Compound & Symmetry & Case & Method & Remark & Result & experiment \\
\hline
HgMnSeTe & P-4m2 & - & HSE06 & not the ground state & largest spin moment on one atom 4.518 μB & - \\
Cs4CrGeBr12 & R-3m, no. 166 & - & PBEsol & - & density of states within about 0.4 eV of the Fermi level 0.766 states/eV per atom; spin polarisation near the Fermi level 30.05 %; largest spin moment on one atom 2.160 μB & - \\
NbWRu2Rh2 & Imm2, no. 44 & at the lattice parameters of NbWRu2Co2 & TM & - & density of states within about 0.2 eV of the Fermi level 1.143 states/eV per atom & - \\
scheelite SrWO4 & I41/a & +3% uniaxial strain along [110] & mBJ & doubtful & hole mass (harmonic mean over directions) 3.175 m_e & - \\
27H-SiC & - & (0001) biaxial strain, ε = +0.5% & HSE06 & - & theoretical smallest direct gap 4.070 eV; energy relative to the unstrained cell 1.002 meV/atom; mean in-plane stress, positive in tension 3.091 GPa & unstrained SiC (3C, F-43m): smallest direct gap 6.0 eV (298 K) \\
InGaP2 & Pmm2 & - & r2SCAN & doubtful: the cell is unstable against strain in DFT & bulk modulus 76 GPa & - \\
HgCdSeTe & P3m1 & - & HSE06 & - & theoretical band gap 0.2 eV & - \\
CoPt4Fe3 & I4/mmm, no. 139 & - & rev-vdW-DF2 & not the ground state; doubtful: it includes the strain energy of another functional's geometry & formation energy -0.1 eV per atom & - \\
NbMnSb & P4/nmm & - & r2SCAN & - & formation energy 0.0 eV per atom & - \\
Sr2RuAlO6 & Fm-3m, no. 225 & (001) biaxial strain, ε = +2% & HSE06 & not the ground state & largest spin moment on one atom 2.082 μB; energy relative to the unstrained cell 8.612 meV/atom; mean in-plane stress, positive in tension 6.090 GPa & - \\
ordered Sr0.5Ca0.5O & R-3m, no. 166 & (0001) biaxial strain, ε = -2% & HSE06 & - & lattice constant a 3.455 Å; lattice constant c 17.51 Å; density 4.395 g/cm³; mean distance to the nearest neighbour 2.448 Å; shortest distance from Sr to its first shell of neighbours 2.521 Å; longest distance from Sr to its first shell of neighbours 2.521 Å & - \\
scheelite-type SrZnF4 & - & (100) biaxial strain, ε = +1.5% & CHGNet 0.3.0 (machine-learned potential) & - & volume 15 Å³ per atom & unstrained SrZnF4 (I41/a): volume 14.42 Å³/atom (diffraction) \\